- Y₂SiMoO₈ [I-4]: DD-RSH-CAM calculated band gap 5.14 eV
- c-BP, ε_[001] = -2.4%, uniaxial: r²SCAN cell volume per atom 11.5 Å3/atom [measured: unstrained BP (F-43m): volume 11.68 Å³/atom (diffraction)]